Computed values

Formula & Symmetry & System & Theory & Remark & Result & expt. \\
\hline
HfBaSb2O8 & C2/m, no. 12 & - & G0W0+BSE & - & lowest direct exciton binding energy 1.323 eV; excitation energy of the lowest-lying bright excitonic state 4.149 eV; refractive index n at 589 nm with electron-hole interaction 1.837 & - \\
AlYF6 & Fm-3m, no. 225 & - & HSE06+BSE & - & lowest direct exciton binding energy 2.391 eV; excitation energy of the lowest-lying bright excitonic state 7.972 eV; refractive index n at 589 nm with electron-hole interaction 1.398 & - \\
TiGeO4 & I4_1/a, no. 88 & - & HSE06+BSE & - & lowest direct exciton binding energy 0.440 eV; excitation energy of the lowest-lying bright excitonic state 3.878 eV; refractive index n at 589 nm with electron-hole interaction 2.515 & - \\
Ta2LuYO8 & C2, no. 5 & - & HSE06+BSE & doubtful & lowest direct exciton binding energy 0.851 eV; excitation energy of the lowest-lying bright excitonic state 5.456 eV; refractive index n at 589 nm with electron-hole interaction 2.172 & - \\
SeO2 & P2_12_12_1, no. 19 & - & HSE06+BSE & - & lowest direct exciton binding energy 1.078 eV; excitation energy of the lowest-lying bright excitonic state 3.773 eV; refractive index n at 589 nm with electron-hole interaction 2.192 & SeO2 (P42/mbc): refractive index 1.76 (at 589 nm) \\
scheelite-type SrMoO4 & I41/a & - & HSE06+BSE & - & lowest direct exciton binding energy 1.750 eV; excitation energy of the lowest-lying bright excitonic state 3.814 eV; refractive index n at 589 nm with electron-hole interaction 2.026 & refractive index 1.91 (at 589 nm) \\
Nb2GaAlCa2O10 & C2, no. 5 & - & HSE06+BSE & - & lowest direct exciton binding energy 0.792 eV; refractive index n at 589 nm with electron-hole interaction 2.153 & - \\
BiRb3F6 & R3, no. 146 & - & HSE06+BSE & - & lowest direct exciton binding energy 2.081 eV; excitation energy of the lowest-lying bright excitonic state 4.198 eV; refractive index n at 589 nm with electron-hole interaction 1.620 & - \\
LaSeO3H & P2_1/m, no. 11 & - & HSE06+BSE & doubtful & lowest direct exciton binding energy 0.974 eV; refractive index n at 589 nm with electron-hole interaction 1.953 & - \\
SnCaP2O8 & C2/m, no. 12 & - & HSE06+BSE & - & lowest direct exciton binding energy 1.092 eV; refractive index n at 589 nm with electron-hole interaction 1.694 & - \\
Li4Cl3Br & Pm-3m, no. 221 & (001)-plane biaxial strain: +1.2% & HSE06+BSE & - & lowest direct exciton binding energy 0.680 eV; excitation energy of the lowest-lying bright excitonic state 6.514 eV; refractive index n at 589 nm with electron-hole interaction 1.891 & - \\
ClF & P2_1/c, no. 14 & P = 3 GPa & HSE06+BSE & - & lowest direct exciton binding energy 2.202 eV & - \\
RbSrTlCl6 & P312 & - & HSE06+BSE & - & lowest direct exciton binding energy 2.012 eV; excitation energy of the lowest-lying bright excitonic state 2.353 eV & - \\
CuC2N3 & Cmcm, no. 63 & - & HSE06+BSE & - & lowest direct exciton binding energy 0.792 eV; excitation energy of the lowest-lying bright excitonic state 3.284 eV; refractive index n at 589 nm with electron-hole interaction 2.259 & - \\
Mg2K3F7 & I4/mmm, no. 139 & - & HSE06+BSE & - & lowest direct exciton binding energy 1.942 eV; excitation energy of the lowest-lying bright excitonic state 7.278 eV; refractive index n at 589 nm with electron-hole interaction 1.453 & - \\
RbLiSnCl6 & P312 & -0.8% biaxial strain in the (0001) plane & HSE06+BSE & - & lowest direct exciton binding energy 1.972 eV; excitation energy of the lowest-lying bright excitonic state 2.991 eV & - \\
ZrIn2F6 & P-3m1, no. 164 & under biaxial strain of -3.6% in the (0001) plane, other dimensions fixed & HSE06+BSE & - & lowest direct exciton binding energy 0.594 eV; excitation energy of the lowest-lying bright excitonic state 3.793 eV; refractive index n at 589 nm with electron-hole interaction 2.211 & - \\
BaB2HfO6 & R-3, no. 148 & - & HSE06+BSE & - & lowest direct exciton binding energy 0.975 eV; refractive index n at 589 nm with electron-hole interaction 1.890 & - \\
M'-LuTaO4 & P2/c & +1.2% biaxial strain in the (100) plane & HSE06+BSE & doubtful & lowest direct exciton binding energy 1.065 eV; excitation energy of the lowest-lying bright excitonic state 5.300 eV; refractive index n at 589 nm with electron-hole interaction 2.187 & - \\
B1 BeO & - & - & G0W0+BSE & - & lowest direct exciton binding energy 0.635 eV; excitation energy of the lowest-lying bright excitonic state 11.11 eV; refractive index n at 589 nm with electron-hole interaction 1.916 & BeO (hexagonal, P63mc): refractive index 1.72 (at 589 nm); BeO (wurtzite, P63mc): exciton binding energy 175 meV \\
BN & P-6m2, no. 187 & -4.5% strain along the [1-100] axis, no transverse cell relaxation & HSE06+BSE & - & lowest direct exciton binding energy 0.681 eV; excitation energy of the lowest-lying bright excitonic state 5.240 eV; refractive index n at 589 nm with electron-hole interaction 2.163 & unstrained BN (F-43m): refractive index 2.1 (300 K, infrared); unstrained BN (hexagonal, P63/mmc): exciton binding energy 130 meV \\
AuFeF6 & R-3, no. 148 & - & G0W0+BSE & - & lowest direct exciton binding energy 1.668 eV; excitation energy of the lowest-lying bright excitonic state 4.047 eV; refractive index n at 589 nm with electron-hole interaction 2.097 & - \\
Zr3GeO8 & I-42m, no. 121 & (110)-plane biaxial strain: -2% & HSE06+BSE & - & lowest direct exciton binding energy 0.434 eV; refractive index n at 589 nm with electron-hole interaction 2.237 & - \\
beta-HfBaP2O8 & - & (0001)-plane biaxial strain: +0.75% & HSE06+BSE & - & lowest direct exciton binding energy 1.048 eV; refractive index n at 589 nm with electron-hole interaction 1.791 & - \\